Simulation summary

* Zn3S2Se (Imm2): PBEsol lattice constant a 3.854 Å, lattice constant b 11.57 Å, lattice constant c 5.448 Å, density 4.638 g/cm³, mean distance to the nearest neighbour 2.338 Å, shortest distance from Zn to its first shell of neighbours 2.321 Å
* Au3AgIn (P3m1, trigonal), (0001)-plane biaxial strain: +1%: LDA lattice constant a 4.521 Å, lattice constant c 5.506 Å, density 13.87 g/cm³, mean distance to the nearest neighbour 2.700 Å, shortest distance from Au to its first shell of neighbours 2.670 Å, longest distance from Au to its first shell of neighbours 3.171 Å
* ZrTa2C3 (P-3m1, trigonal), +0.8% [0001] uniaxial strain: r2SCAN lattice constant a 3.200 Å, lattice constant c 7.934 Å, density 11.54 g/cm³, mean distance to the nearest neighbour 2.254 Å, shortest distance from Ta to its first shell of neighbours 2.235 Å, longest distance from Ta to its first shell of neighbours 2.252 Å
* rhombohedral quadruple perovskite Mn7HgO12: PBE+U lattice constant a 10.66 Å, lattice constant c 6.479 Å
* zinc silicon nitride (ZnSiN2) (P-6m2, hexagonal): r2SCAN+rVV10 lattice constant a 3.154 Å, lattice constant c 5.441 Å, density 4.302 g/cm³, mean distance to the nearest neighbour 1.821 Å, shortest distance from Si to its first shell of neighbours 1.821 Å, longest distance from Si to its first shell of neighbours 1.821 Å
* tantalum tetratelluride (TaTe4) (P4/mcc, tetragonal), (001)-plane biaxial strain: -2.4%: PBEsol lattice constant a 6.332 Å, lattice constant c 6.812 Å, density 8.407 g/cm³, mean distance to the nearest neighbour 2.851 Å, shortest distance from Te to its first shell of neighbours 2.851 Å, longest distance from Te to its first shell of neighbours 3.234 Å; vs expt.: unstrained TaTe4 (P4/mcc): a = 6.515, c = 6.811 Å (X-ray diffraction)
* Ge2BiSb3Te8 (Pm, monoclinic), (001)-plane biaxial strain: +1%: rev-vdW-DF2 lattice constant a 7.531 Å, lattice constant b 4.337 Å, lattice constant c 13.89 Å, density 6.477 g/cm³, mean distance to the nearest neighbour 2.994 Å, shortest distance from Ge to its first shell of neighbours 2.858 Å
* ZnCdGe2O6 (R3, rhombohedral), at a pressure of 10 GPa: PBEsol lattice constant a 5.008 Å, lattice constant c 13.96 Å, density 6.884 g/cm³, mean distance to the nearest neighbour 1.904 Å, mean distance from the Ge site to its 6 nearest neighbours 1.897 Å
* trititanium pentoxide (Ti3O5) (C2/m, monoclinic): r2SCAN lattice constant a 9.741 Å, lattice constant b 3.831 Å, lattice constant c 9.324 Å, density 4.269 g/cm³, mean distance to the nearest neighbour 1.941 Å, β of the conventional cell 91.23 °; vs expt.: a = 9.753, b = 3.8, c = 9.444 Å (beta, monoclinic, X-ray powder diffraction, on the paper's own axes), density = 4.24 g/cm³ (monoclinic, theoretical density)
* Zn2GeSiN4 (P2_1, monoclinic), (100)-plane biaxial strain: +3%: PBE lattice constant a 5.306 Å, lattice constant b 5.307 Å, lattice constant c 6.598 Å, density 5.139 g/cm³, mean distance to the nearest neighbour 1.876 Å, shortest distance from Ge to its first shell of neighbours 1.884 Å
* CoMn2O5 (Amm2, orthorhombic): PBE+U lattice constant a 9.745 Å, lattice constant b 3.832 Å, lattice constant c 9.607 Å
* PbSiCTe (R3m, rhombohedral), at a pressure of 3 GPa: r2SCAN+rVV10 lattice constant a 3.736 Å, lattice constant c 24.06 Å, density 6.422 g/cm³, mean distance to the nearest neighbour 2.111 Å, shortest distance from Pb to its first shell of neighbours 2.390 Å, longest distance from Pb to its first shell of neighbours 2.390 Å